| Compound | Symmetry | System | Method | Remark | Result | expt. |
|---|---|---|---|---|---|---|
| molybdenum nitride (MoN) | Pnma | - | SevenNet-0 (machine-learned potential) | - | arithmetic mean of the Voigt and Reuss shear moduli 138.2 GPa; Hill Young's modulus EH 365.8 GPa; total energy with respect to the P63/mmc structure -41.90 meV per atom; Hill-averaged Poisson ratio 0.323; longitudinal sound velocity vl (polycrystalline) 7.712 km s⁻¹; shear sound speed (polycrystalline) 3.940 km s⁻¹ | MoN (P63mc): shear modulus = 190 GPa (ultrasonic sound velocities) |
| strontium manganese nitride (Sr3MnN3) | Cmcm | - | DFT-r2SCAN | - | a 8.714 Å; b 10.69 Å; cell parameter along the c axis 5.407 Å; theoretical density 4.746 g/cm^3; avg. NN distance rNN 2.115 Å | - |
| Ag3Pd2Sn intermetallic | C2 | - | DFT-HSE06 | - | volume 17.2 Å³/atom | - |
| Ba2Sr2LiZn intermetallic | Amm2 | - | vdW-DF2 | - | density of electronic states g(E) within roughly 0.2 eV on either side of the Fermi level 1.022 states/eV per atom | - |
| RuCo2NiAl4 | P4/mmm | - | DFT-PBEsol | - | min. optical phonon freq. at Γ (imag. as negative) 159.9 cm^-1 | - |
| HgCdSTe | R3m | (0001) plane strained biaxially by +2%, remaining dimensions unchanged | DFT-PBEsol | - | energy relative to the unstrained structure 6.939 meV per atom; average in-plane stress (σxx + σyy)/2 (tensile > 0) 1.918 GPa | - |
| Mn3Co2Ni7 intermetallic | Pmmm | -0.75% uniaxial deformation along [100] | DFT-PBEsol | - | magnetic moment per atom 1.12 μB per atom | - |
| Ni2Co3Cu3Al2 intermetallic | Pm | - | EAM (force field) | without LO-TO splitting | highest phonon wavenumber at q = 0 (without LO–TO splitting) 393 cm^-1 | - |
| FeRu4In5 intermetallic | P4/mmm | at 10 gigapascals | AM05 | - | computed energy gap 0.00 eV | - |
| rubidium sodium arsenide (RbNa5As2) | Immm | -0.5% (010) biaxial strain | DFT-PBEsol | - | energy relative to the unstrained structure 0.329 meV per atom; average in-plane stress (σxx + σyy)/2 (tensile > 0) -0.179 GPa | - |
| FePt3Co12 | P4/mmm | - | EAM (force field) | - | arithmetic mean of the Voigt and Reuss shear moduli 52.99 GPa; Hill Young's modulus EH 145.0 GPa; elastic stiffness coefficient c11 222.3 GPa; elastic stiffness coefficient c12 163.4 GPa; elastic stiffness coefficient c13 169.5 GPa; elastic stiffness coefficient c33 204.8 GPa | - |
| yttrium nickel aluminum silicide (Y2Ni4AlSi3) | P-4m2 | - | vdW-DF-cx | - | volume 15.0 Å³/atom | - |
| Hf4O4TeS3 | Pmm2 | - | rev-vdW-DF2 | - | directionally averaged hole effective mass (harmonic mean) 0.464 m_e | - |
| ZrPdPtTl intermetallic | F-43m | - | DFT-r2SCAN | - | density of electronic states g(E) within roughly 0.2 eV on either side of the Fermi level 0.597 states/eV per atom; average vF 4.848 10⁵ m/s | - |
| palmierite-type Ba3Nb2O8 | R-3m | at 3 gigapascals | mBJ | - | computed energy gap 5.76 eV | - |
| CdZnGeSe4 | I-4 | -4.5% (001) biaxial strain | DFT (LDA) | - | conduction-band effective mass 0.10 m_e | - |
| chromium rhodium telluride (CrRh2Te4) | C2/m | -1% (100) biaxial strain | DFT-PBEsol | - | magnetic moment per atom 0.42 μB per atom | - |
| Ti6IrBi intermetallic | Pm-3 | at 6 gigapascals | DFT-PBEsol | - | volume 15.8 Å³/atom | - |
| TaMoRh2 intermetallic | P4/mmm | - | DFT-r2SCAN | - | computed energy gap 0.00 eV | - |
| WVSi4C6 | P3m1 | - | vdW-DF2 | doubtful: it includes the strain energy of another functional's geometry | enthalpy of formation 0.01 eV per atom | - |
| Rb2ZnSnTe4 | I-42m | -0.5% uniaxial strain along [001] | DFT-HSE06 | - | conduction-band effective mass 0.36 m_e | - |
| PbNi2F6 | P-31m | - | r2SCAN+rVV10 | - | directionally averaged hole effective mass (harmonic mean) 2.337 m_e; largest local magnetic moment (spin contribution) 1.751 Bohr magnetons | - |
| BaAu intermetallic | Pm-3m | - | PET-MAD-S 1.6 (machine-learned potential) | - | enthalpy of formation -0.82 eV per atom | - |
| V2O5 | Pnma | - | DFT-HSE06 | - | onset energy of strong light absorption (abs. coeff. 10/μm) 3.920 eV; optical reflectivity at a wavelength of 589 nm 15.46 %; index of refraction n for 589 nm light 2.296; imaginary refractive index (589 nm) 0.000; index of refraction n for 193 nm light 2.162; imaginary refractive index (193 nm) 1.167 | V2O5 (Pmmn): refractive index = 2.42 |